Computed values

Calculations on In4Fe3 (space group C2/m, monoclinic) (at 8 GPa) with PET-OMat-S (machine-learned potential) yield an average volume per atom of 17.6 Å3/atom. Calculations on Fe2Sr3O4Br2 (space group I4/mmm, tetragonal) with r2SCAN+rVV10 yield an average volume per atom of 17.1 Å3/atom. Calculations on Pb3HgSe2Te2 (space group Cmmm, orthorhombic) (+2.4% biaxial strain parallel to (010)) with DFT-PBEsol yield an average volume per atom of 30.7 Å3/atom. Calculations on In2B3AsSb4 (space group R3m, rhombohedral) with DFT-PBEsol yield an average volume per atom of 22.6 Å3/atom. Calculations on Cu7W (space group Fm-3m, cubic) with DFT-r2SCAN yield an average volume per atom of 12.3 Å3/atom. With DFT-PBEsol, we obtain for Ga3CoHf4 (space group Pmm2, orthorhombic) an average volume per atom of 17.4 Å3/atom. With DFT-r2SCAN, we obtain for Rb2TlScCl6 (space group P4/mmm) an average volume per atom of 33.3 Å3/atom. With r2SCAN+D3(BJ)-ATM, we obtain for Lu2Ge2O7 (space group P43212) an average volume per atom of 12.5 Å3/atom. In the lab, it shows a volume of 12.57 Å³/atom (diffraction). Calculations on V5Ru3 (space group P4/mmm) (+0.75% biaxial strain in the (001) plane) with PET-OMat-S (machine-learned potential) yield an average volume per atom of 13.6 Å3/atom. Calculations on Sc3S4 (space group C2/m, monoclinic) with DFT-PBEsol yield an average volume per atom of 19.3 Å3/atom. Calculations on NiCoTa4 (space group F222, orthorhombic) with DFT-PBEsol yield an average volume per atom of 15.1 Å3/atom. Calculations on Al5GaN5As (space group P1) (+2.4% biaxial strain in the (001) plane) with PET-MAD-S 1.6 (machine-learned potential) yield an average volume per atom of 12.5 Å3/atom. Calculations on TlCuTe2 (space group P-4m2, tetragonal) with DFT-PBEsol yield an average volume per atom of 30.7 Å3/atom. With DFT-r2SCAN, we obtain for AgCdGaTe2Se (space group Cc) (+1.5% biaxial strain in the (100) plane) an average volume per atom of 30.7 Å3/atom. With DFT-PBEsol, we obtain for NiPd2Ti5Si8 (space group Pm, monoclinic) an average volume per atom of 14.1 Å3/atom. Calculations on B2Al5As4Bi3 (space group R3m, rhombohedral) (at 2 GPa) with PET-OMAD-S (machine-learned potential) yield an average volume per atom of 22.7 Å3/atom. With PET-OMat-S (machine-learned potential), we obtain for Al6RhRuW4 (space group P-3m1, trigonal) an average volume per atom of 14.6 Å3/atom. With DFT-PBEsol, we obtain for In2NbBr6 (space group C2/m) an average volume per atom of 29.7 Å3/atom. With DFT-PBEsol, we obtain for CuCrO2 (space group P63/mmc) (-1.5% biaxial strain in the (0001) plane) an average volume per atom of 10.5 Å3/atom. Experimentally, unstrained CuCrO2 (P63/mmc) has a volume of 10.92 Å³/atom (diffraction). With DFT-r2SCAN, we obtain for SnCoMg2 (space group P63/mmc, hexagonal) (-0.5% biaxial strain parallel to (0001)) an average volume per atom of 17.9 Å3/atom. Calculations on TiCu2Sr2Se5 (space group C2/m, monoclinic) with DFT-PBEsol yield an average volume per atom of 21.9 Å3/atom. Calculations on ZnSr2O3 (space group P-3m1, trigonal) with DFT-HSE06 yield an average volume per atom of 14.4 Å3/atom. With PET-OMat-S (machine-learned potential), we obtain for Al6Ag5 (space group Immm, orthorhombic) (at 3 GPa) (remark: doubtful: it relaxed to a cell whose proportions differ from the given one's by over 8%) an average volume per atom of 17.0 Å3/atom. Calculations on TiMo4In (space group F-43m) with DFT-r2SCAN yield an average volume per atom of 17.2 Å3/atom.